[DFT (PBEsol)] CoPd2Ni in Pmmm: DOS near E_F (about ±0.2 eV) = 1.188 states/eV per atom, Fermi velocity averaged over the Fermi surface = 2.819 10⁵ m/s, spin polarization P close to the Fermi level = -72.10 %, maximum spin magnetic moment on a single atom = 2.036 Bohr magnetons
[r2SCAN meta-GGA] Li₂TeO₄ in Cmcm: formation energy from the elements = -1.57 eV atom⁻¹
[DFT (PBE)] W₂MoSi₆ in Fmmm (remark: without LO-TO splitting): highest-frequency Γ mode without LO–TO splitting = 432 cm-1
[PBEsol+D3(BJ)] LaSO in Cmce, (110) surface, 13.4 Å thick film (remark: doubtful: it includes the strain energy of another functional's geometry): surface energy = 1.30 J m⁻²
[DFT (PBEsol)] B20 CoSi, Al dopant on a Si site, 1 of 16 replaced (remark: doubtful): total spin magnetic moment of the cell = 0.210 Bohr magnetons, maximum spin magnetic moment on a single atom = 0.018 Bohr magnetons
[PET-OMat-S (machine-learned potential)] Mg3Cd2O5 in Immm, (010) surface, 4.4 Å film: surface energy = 0.63 J m⁻²
[rev-vdW-DF2] W₂S₂SeTe in P3m1, neutral S interstitial, relative to the pure elements, supercell of 24 atoms (remark: doubtful: the cells may differ in a second way, such as a distortion that only some of them made, so their differences needn't come from the stated change): formation enthalpy = 0.87 eV
[DFT (PBEsol)] trigonal Se in P3₂21: a-axis length = 4.031 Å, lattice constant c = 5.132 Å; vs measured: a = 4.364, c = 4.959 Å (metallic, hexagonal A8, 298 K)
[HSE06@PBE] Sr₂ZrSnO₆ in I4/m: computed E_gap = 5.70 eV
[HSE06@PBE] MoSSe in Cm, sheet, 1 layer (remark: doubtful): E_vac − E_VBM = 5.53 eV
[DFT (PBE)] PdAu₂Cu₅ in P4/mmm, Ag dopant on an Au site (next to 8 Cu and 4 Pd), 1 of 8 replaced: a-axis length = 3.912 Å, lattice constant c = 7.287 Å, ⟨d⟩ from the doped site to its 12 NNs = 2.718 Å, relative variation of the volume per atom = -0.054 %
[r2SCAN+rVV10] beta-Sn in I4₁/amd, (001) surface, 11.1 Å thick film (remark: doubtful: it includes the strain energy of another functional's geometry): surface energy = 0.66 J m⁻²; vs measured: Sn (I41/amd): mean surface energy = 0.685 J/m² (at the melting point)
[DFT (PBEsol)] Ba₂HfZrO₆ in P4/mmm, Ni dopant on a Zr site, 1 of 4 replaced: a-axis length = 4.132 Å, lattice constant c = 8.265 Å, ⟨d⟩ from the doped site to its 6 NNs = 1.967 Å, relative variation of the volume per atom = -2.858 %
[r2SCAN+rVV10] GaAlO₃, Zn dopant on a Ga site in a sheet, 1 of 7 replaced (remark: doubtful: it includes the strain energy of another functional's geometry): energy of substitution = 1.92 eV
[MACE-MPA-0 (machine-learned potential)] RbAu₃Se₂ in P3̄m1, Bi dopant on a Se site, 1 of 12 replaced (remark: doubtful: it relaxed to a cell whose proportions differ from the given one's by over 8%): energy of substitution = 1.12 eV
[DFT-LDA] ordered Sn₀.₁₂₅Ge₀.₇₅Si₀.₁₂₅ in P3m1, neutral missing Sn atom, simulation box of 32 atoms: DOS near E_F (about ±0.4 eV) = 0.196 states/eV per atom
[revPBE+D3(BJ)] ordered Cd₀.₅Mg₀.₅Te in I4̄2d: volume per atom = 33.6 Å3/atom
[DFT (PBEsol)] HfSnO₄ in Cmmm, (100) surface, 10.2 Å thick film: surface energy = 1.12 J m⁻²
[DFT (PBEsol)] wurtzite AlAs in P63mc, (11-20) surface, 10.0 Å film: CBM depth below vacuum = 3.98 eV; vs measured: AlAs (F-43m): electron affinity = 3.5 eV (approximate value)
[r2SCAN meta-GGA] NbWS₄, neutral missing S atom (next to 1 Nb and 2 W) in a sheet, relative to the pure elements, supercell of 36 atoms (remark: doubtful: it includes the strain energy of another functional's geometry): formation enthalpy = 2.85 eV
[DFT (PBEsol)] CsCl-type NiAl, (110) surface, 8.1 Å thick film: work function Φ = 4.85 eV; vs measured: work function = 4.81 eV (CsCl structure (B2), (110) face, photoemission low-energy cutoff)
[DFT (PBE)] GeSi₂C₂Sn in P3m1, neutral Ge antisite on the Si site (next to 4 C), simulation box of 24 atoms: average outward displacement of the defect's nearest neighbors = 0.098 Å, maximum change in position of a host atom = 0.109 Å
[SCAN] YNbV₅Sn₆ in Cmm2 (remark: doubtful: it includes the strain energy of another functional's geometry): formation energy from the elements = -0.32 eV atom⁻¹
[r2SCAN meta-GGA] fcc Rh, (111) surface, 4.4 Å thick film: DOS near E_F (about ±0.2 eV) = 1.709 states/eV per atom